Computed values

| Compound | Space group | Case | Method | Remark | Mean atomic volume [Å3/atom] | experimental value |
|---|---|---|---|---|---|---|
| alpha-Ti | P63/mmc | - | PET-OMat-S (machine-learned potential) | - | 17.3 | volume = 17.66 Å³/atom (diffraction) |
| Nb3W5 | Im-3m | biaxial ε∥ = -1.2%, (001) plane | r2SCAN | - | 16.3 | - |
| Ag5PdAl | P1 | 8 GPa | EAM (force field) | - | 15.6 | - |
| Ta3TiC2Ge2 | P3m1 | - | PBEsol | - | 13.7 | - |
| ZrTiIr | Imma | biaxial ε∥ = +0.5%, (001) plane | r2SCAN | - | 17.6 | - |
| CTe2 | Pbcn | - | HSE06+D3 | - | 38.7 | - |
| Pb3ZnS4 | Pmm2 | - | PBEsol | - | 24.4 | - |
| Ta3Nb2VAs3P3 | C2 | - | PBEsol | - | 16.0 | - |
| Ga2BN3 | Imm2 | 5 GPa | PBEsol | - | 9.1 | - |
| Mn4N | Pm-3m | biaxial ε∥ = +1.5%, (110) plane | r2SCAN | doubtful | 12.9 | unstrained Mn4N (Pm-3m): volume = 11.57 Å³/atom (diffraction) |
| Sc6Co3AsP2 | C2 | - | PBEsol | - | 16.3 | - |
| Co4Ni3Al | P2/m | - | PBEsol | - | 10.7 | - |
| MnPd2Sn | Fm-3m | - | PBEsol | - | 15.8 | volume = 16.25 Å³/atom (diffraction) |
| Al5As4Sb | I-4 | - | HSE06 | - | 24.0 | - |
| Nb5V2 | R-3m | - | r2SCAN | - | 16.7 | - |
| C4H5BrClN3 | P-1 | - | HSE06+D3 | - | 12.2 | volume = 11.97 Å³/atom (158 K, diffraction) |
| PbGe3Te4 | R3m | - | PET-OMat-S (machine-learned potential) | - | 31.2 | - |
| BaCa2NP | P4/mmm | 4.5 GPa | r2SCAN | - | 23.0 | - |
| IrRu6 | R-3m | - | PBEsol | - | 13.5 | - |
| Ge9Si | I-4 | - | r2SCAN | - | 22.5 | - |
| Rh7Ag | Fm-3m | - | vdW-DF3-opt2 | - | 14.2 | - |
| Hg2NCl | P63/mmc | - | HSE06 | - | 26.6 | - |
| geikielite (MgTiO3) | R-3 | -1.5% uniaxial strain along [0001] | rigid-ion Morse (force field) | - | 10.5 | unstrained MgTiO3 (R-3): volume = 10.25 Å³/atom (diffraction) |
| Ba3ZrHf2O9 | P4/mmm | at 3 GPa | PBEsol | - | 14.1 | - |